Formula, Space group, System, measured, Functional, Cell volume per atom [A^3/atom]
Ni2SiO4, P-3, -, "Ni2SiO4 (Pnma): volume 10.10 Å³/atom (298 K, diffraction)", r2SCAN+U, 10
Cs2Sr(O2)2, Fddd, -, -, DFT-r2SCAN, 23
Rb2AgBi, Cmcm, -, -, DFT-r2SCAN, 40
Sc2Pt2SnTe, I-42d, -, -, DFT-PBE, 22
Hf(TeO3)2, P-3, -, -, DFT-PBE, 22
Ba5In4Te4S7, Imm2, -, "volume 31.43 Å³/atom (293 K, diffraction)", r2SCAN+rVV10, 32
CaTe, P63/mmc, no spin, CaTe (Fm-3m): volume 31.93 Å³/atom (diffraction), DFT-PBE, 33
cubic inverse perovskite Ca3GeO, -, -, volume 21.14 Å³/atom (diffraction), DFT-PBE, 21
Rb4ZnFe2GeS8, P2, -, -, DFT-r2SCAN, 28
V3Mo2GaC4, P-6m2, -, -, DFT-r2SCAN, 11
LuCuS2, P2/m, -, LuCuS2 (Pnma): volume 20.06 Å³/atom (diffraction), DFT-r2SCAN, 20
PdGe2, Pa-3, -, -, DFT-PBE, 19
Eu3SiO, Pnma, -, -, DFT-PBE, 24
KBiSI2, P2_1/m, -, -, DFT-r2SCAN, 38
KNaThF6, P-3, -, volume 15.10 Å³/atom (diffraction), r2SCAN+rVV10, 15
LuSe2, P21/c, -, -, r2SCAN+rVV10, 22